| formula | symmetry | case | functional | remark | result | measured |
|---|---|---|---|---|---|---|
| GeMo$_{3}$C$_{3}$Sn | Amm2 | - | vdW-DF-cx | - | calculated VBM–CBM gap 0.00 eV | - |
| NaBrF$_{2}$ | P6$_{3}$/mmc | at 4 GPa | DD-RSH-CAM | - | calculated direct band gap 5.504 eV | - |
| CdIn$_{4}$P$_{4}$S | R3m | - | PET-OMAD-S (machine-learned potential) | - | K$_{0}$ 62 GPa | - |
| Ru$_{2}$RhAl$_{3}$ | Cmmm | - | DFT (LDA) | - | N(E) within ~0.2 eV of E$_{F}$ 0.669 states/eV per atom | - |
| hexagonal-diamond Ge | P6$_{3}$/mmc | - | GFN1-xTB (tight binding) | - | cell volume per atom 24.3 Å³ per atom | Ge (Fd-3m): volume 22.63 Å³/atom (diffraction) |
| SrNi$_{2}$In$_{2}$ | I4/mmm | - | hybrid DFT (HSE06) | - | N(E) within ~0.2 eV of E$_{F}$ 0.511 states/eV per atom; arithmetic mean of the Voigt and Reuss shear moduli 23.47 GPa; Hill Young's modulus E$_{H}$ 63.25 GPa; elastic modulus C$_{11}$ 98.42 GPa; elastic modulus C$_{12}$ 49.07 GPa; elastic modulus C$_{13}$ 58.65 GPa | - |
| BeNa2SiSe4 | I-4 | - | DFT (r2SCAN) | - | mass density 3.527 g cm⁻³; mean nearest-neighbour (NN) spacing 2.414 Å; lattice parameter a 6.499 Å; c lattice constant 8.894 Å; avg. distance from Na to its 4 NNs 2.905 Å | - |
| Ru$_{4}$GeSi$_{3}$ | R3 | - | DFT (r2SCAN) | - | lattice parameter a 6.680 Å; c lattice constant 8.286 Å; mass density 8.731 g cm⁻³; mean nearest-neighbour (NN) spacing 2.395 Å; d$_{min}$(Si–first shell) 2.386 Å; maximum first-shell Si–neighbour separation r$_{max}$ 2.982 Å | - |
| Cd$_{3}$Zn$_{2}$STe$_{4}$ | Cm | -2.4% biaxial strain in the (010) plane | Stillinger-Weber (force field) | without LO-TO splitting | highest-frequency Γ mode without LO–TO splitting 410 cm-1 | - |
| YInSc$_{2}$Al$_{2}$N$_{6}$ | Cm | - | DFT (LDA) | doubtful: it includes the strain energy of another functional's geometry | enthalpy of formation -1.74 eV/atom | - |
| ZrNb$_{4}$VN$_{6}$ | R3 | - | DFT (r2SCAN) | - | lattice parameter a 5.154 Å; c lattice constant 16.51 Å; mass density 7.843 g cm⁻³; mean nearest-neighbour (NN) spacing 2.177 Å | - |
| SrSe$_{3}$ | P$\bar{4}$2$_{1}$m | - | DFT (PBEsol) | without LO-TO splitting | highest-frequency Γ mode without LO–TO splitting 239 cm-1 | - |
| SrZn2GaSi | I4mm | +1.6% uniaxial strain along [100] | MACE-MPA-0 (machine-learned potential) | without LO-TO splitting | highest-frequency Γ mode without LO–TO splitting 292 cm-1 | - |
| MgCd$_{3}$S$_{3}$Se | P3m1 | - | DFT (LDA) | - | cell volume per atom 24.2 Å³ per atom | - |
| 15R-SiC | R3m | +1.6% biaxial strain in the (11-20) plane | DD-PBE0 | - | calculated VBM–CBM gap 2.75 eV | unstrained SiC (15R, R3m): band gap 2.99 eV |
| AgPt | P4/nmm | - | HSE12 | - | cell volume per atom 16.2 Å³ per atom | - |
| B11 TiAg | P4/nmm | +1.2% shear strain between [100] and [001] | DFT (PBEsol) | - | N(E) within ~0.2 eV of E$_{F}$ 0.464 states/eV per atom; average electron speed at the Fermi level 3.912 10⁵ m/s; ΔE vs. the undeformed cell 0.496 meV/atom; shearing stress (τ) 0.798 GPa | - |
| B2 ScPt | - | - | DFT (r2SCAN) | - | N(E) within ~0.2 eV of E$_{F}$ 0.556 states/eV per atom; average electron speed at the Fermi level 7.669 10⁵ m/s | - |
| Hf$_{2}$ZrC$_{3}$ | I4/mmm | - | DFT (PBEsol) | - | cell volume per atom 12.4 Å³ per atom | - |
| K$_{2}$Sb$_{2}$STe$_{2}$Se | P1 | - | optB86b-vdW | doubtful: it includes the strain energy of another functional's geometry | enthalpy of formation -0.61 eV/atom | - |
| epsilon-Bi2O3 | Pccn | +3% biaxial strain in the (100) plane, other dimensions held | DFT (PBEsol) | - | frequency of the lowest Γ-point optical mode (negative values denote imaginary frequencies) 28.84 cm-1; direction-averaged optical dielectric constant 5.585; static refractive index n(0) averaged over directions 2.363 | unstrained Bi2O3 (cubic): refractive index 2.42 (at 589 nm) |
| Na$_{2}$CaSnSTe$_{3}$ | Cm | +2% biaxial strain in the (100) plane | DFT (PBEsol) | - | frequency of the lowest Γ-point optical mode (negative values denote imaginary frequencies) 25.81 cm-1 | - |
| PbGeSiN$_{4}$ | Imma | - | PET-OMat-S (machine-learned potential) | without LO-TO splitting | highest-frequency Γ mode without LO–TO splitting 744 cm-1 | - |
| Pb$_{2}$MgSSe$_{2}$ | Imm2 | - | DFT (r2SCAN) | without LO-TO splitting | highest-frequency Γ mode without LO–TO splitting 217 cm-1 | - |